[SG4] AgCuTl₂S₄ (I-42m): volume = 23.2 Å³ per atom
[rev-vdW-DF2] γ-InSe (R3m): volume = 29.9 Å³ per atom
[PET-OMat-S (machine-learned potential)] MgBe₂Sb₂ (P-3m1): volume = 20.4 Å³ per atom
[HSE06 hybrid DFT] V₂CIn (P6₃/mmc): volume = 13.0 Å³ per atom
[PET-OMat-S (machine-learned potential)] BaMgAl₃ (F222): volume = 25.3 Å³ per atom
[DFT (PBEsol)] In₂Ga₅AlP₈ (P3m1): volume = 21.4 Å³ per atom
[PBEsol+SOC] MoSi2-type Au2Al (I4/mmm), +0.5% biaxial strain in the (001) plane: volume = 16.1 Å³ per atom
[DFT (PBEsol)] Pd₃CuAg₂O₆ (P2/m): volume = 12.7 Å³ per atom
[r2SCAN meta-GGA] V₁₀InGa (C2/m), (100) biaxial strain, ε = +1%: volume = 14.1 Å³ per atom
[DFT (PBEsol)] Al4GeHfO10 (Amm2), at 10 GPa: volume = 10.0 Å³ per atom
[SevenNet-0 (machine-learned potential)] SrLaSbS (R3m): volume = 31.9 Å³ per atom
[HSE06 hybrid DFT] Ru₂Cu₂Zn₃Cd (Fmmm): volume = 13.9 Å³ per atom
[mBEEF] Sc3AlN4 (I4/mmm), +1% biaxial strain in the (001) plane: volume = 11.0 Å³ per atom
[r2SCAN+D3(BJ)-ATM] SrZrO₃ (SZO) (C2/m): volume = 15.2 Å³ per atom [observed: SrZrO3 (Pnma): volume 13.79 Å³/atom (diffraction)]
[PET-OMat-S (machine-learned potential)] wurtzite zinc telluride (P6₃mc), uniaxial [11-20] strain of +0.75%: volume = 29.7 Å³ per atom [observed: unstrained ZnTe (P63mc): volume 27.59 Å³/atom (diffraction)]
[mBEEF] La₂Al₂S (R-3m): volume = 25.6 Å³ per atom